1. Ta₂OsIr₂NiZn₂ (space group C222), C222 order: DFT-PBEsol density of states within about 0.4 eV of the Fermi energy 0.426 states/eV per atom
2. TaNb₂ (space group Fd3̄m): DFT (LDA) density of states within about 0.2 eV of the Fermi energy 0.815 states/eV per atom
3. K₂CdSnI₆ (space group R3), +2% biaxial strain in the (0001) plane: DFT-PBEsol calculated min. direct gap 1.613 eV
4. Zr4Ta2SiC4 (space group C2/m), at 8 GPa: SevenNet-l3i5 (machine-learned potential) average volume per atom 14.1 Å³ per atom
5. Ag2HfWO6 (space group Fm-3m): DFT (LDA) (remark: doubtful: it includes the strain energy of another functional's geometry) formation enthalpy -2.09 eV atom⁻¹
6. Pb₄CdSe₅ (space group R3̄m): DFT-PBEsol calculated min. direct gap 0.280 eV
7. CsK₂MnSe₄ (space group I4̄2m), spins up-up-down: DFT-PBEsol avg. NN distance rNN 2.638 angstrom
8. CaPdP (space group P6₃/mmc): MACE-MPA-0 (machine-learned potential) Hill-averaged shear modulus GH 31.09 GPa, Hill Young's modulus EH 82.21 GPa, elastic stiffness coefficient c11 157.6 GPa, elastic stiffness coefficient c12 90.71 GPa, elastic stiffness coefficient c13 53.64 GPa, elastic stiffness coefficient c33 70.71 GPa
9. wurtzite indium arsenide, -0.8% biaxial strain in the (10-10) plane: TPSS calculated VBM–CBM gap 0.00 eV [expt.: InAs (wurtzite, P63mc): band gap = 0.44 eV (nanostructure, 300 K, polarized photocurrent spectroscopy)]
10. TlCrO₂Cl₂ (space group Pmm2), spins alternating (100) planes: r2SCAN+rVV10 largest local magnetic moment (spin contribution) 2.599 μB, energy relative to the FM-initialized state 4.88 meV per Cr atom
11. P4Se2S3 (space group C2/c): rev-vdW-DF2 (remark: doubtful) imaginary part of the refractive index at 589 nm 1.332
12. CaYPTe (space group R3m): HSE06+SOC calculated VBM–CBM gap 0.70 eV
13. Ba4CaO5 (space group I4/m): LAK (remark: doubtful: it includes the strain energy of another functional's geometry) formation enthalpy -2.83 eV atom⁻¹
14. KTaO3 (space group Pm-3m), started as Pm-3m: SevenNet-0+D3(BJ) (machine-learned potential) Hill-averaged shear modulus GH 116.2 GPa, Hill Young's modulus EH 289.8 GPa, elastic stiffness coefficient c11 418.5 GPa, elastic stiffness coefficient c12 76.82 GPa, elastic stiffness coefficient c44 89.43 GPa, Poisson's ratio (Hill) 0.247 [expt.: shear modulus = 124 GPa, Young's modulus = 316 GPa, C11 = 434.4 GPa (cubic perovskite, single crystal, Brillouin scattering), C12 = 103 GPa (cubic, single crystal, 298 K), C44 = 109 GPa (at room temperature), Poisson's ratio = 0.27]
15. MgCu₅S₅Se (space group P3m1), +0.75% biaxial strain in the (0001) plane: MACE-MPA-0 (machine-learned potential) elastic strain energy 0.789 meV atom⁻¹, mean in-plane stress (negative in compression) 0.873 GPa
16. NiAs-type scandium monotelluride: r2SCAN+rVV10 average volume per atom 25.5 Å³ per atom
17. SrBiFeNbO₆ (space group R3), -2.25% biaxial strain in the (0001) plane, other dimensions held: DFT (r2SCAN) magnetic moment 0.40 μB per atom
18. wurtzite magnesium telluride: MS0 calculated min. direct gap 3.300 eV [expt.: band gap = 3.49 eV (β, wurtzite, direct)]
19. InAl₂Sb₃ (space group Imm2), +0.75% shear strain between [010] and [100]: PBE0@PBE calculated min. direct gap 1.996 eV
20. ordered PbGe₀.₄Sn₀.₆ (space group Imm2), -1% biaxial strain in the (010) plane: PET-MAD-S 1.6 (machine-learned potential) elastic strain energy 1.481 meV atom⁻¹, mean in-plane stress (negative in compression) -0.676 GPa
21. Ti₃InN (space group Pm3̄m), -2.4% uniaxial strain along [001]: rSCAN calculated VBM–CBM gap 0.00 eV
22. indium(I) selenide (space group P6₃/mmc): DFT (r2SCAN) cell length a 4.147 angstrom, c 11.30 angstrom, density 6.091 g/cm^3, avg. NN distance rNN 2.978 angstrom [expt.: In2Se (phase not stated): density = 6.17 g/cm³]
23. ordered In₀.₂₅Ga₀.₇₅As₀.₂₅P₀.₇₅ (space group Amm2): DFT (r2SCAN) transverse sound velocity vt of the polycrystalline aggregate 3.192 km s⁻¹, elastic-constant Debye temperature TD 375.4 K
24. YSc₂Pd₃ (space group P4/mmm), at 5 GPa: SCAN calculated VBM–CBM gap 0.00 eV
25. In₄Cd₃ (space group R3̄m), at 4.5 GPa: DFT-PBEsol (remark: doubtful) density of states within about 0.2 eV of the Fermi energy 0.392 states/eV per atom
26. FeCo₂B (space group Pnma): SOGGA calculated VBM–CBM gap 0.00 eV
27. χ-WCo₃, no spin: LDA (VWN) calculated VBM–CBM gap 0.00 eV
28. Eu2CN2Cl2 (space group C2/m): DD-r2SCANH calculated VBM–CBM gap 2.61 eV
29. Al₂Ti₂O₇ (space group C2/c), at 3 GPa: TM (remark: doubtful) harmonic mean of the directional hole effective masses 2.914 m_0
30. Ni₅GaAs (space group P4/mmm), on the lattice of Ni5MgAs: DFT (r2SCAN) avg. NN distance rNN 2.405 angstrom, mean Ga-site bond distance (CN = 12) 2.544 angstrom
31. ordered MgSi₀.₅Ge₀.₅O₃ (space group P1), -1.5% uniaxial strain along [001]: DFT (r2SCAN) average volume per atom 10.7 Å³ per atom
32. SmZn₅ (space group P6/mmm): BEEF-vdW (remark: doubtful: it includes the strain energy of another functional's geometry) formation enthalpy -0.22 eV atom⁻¹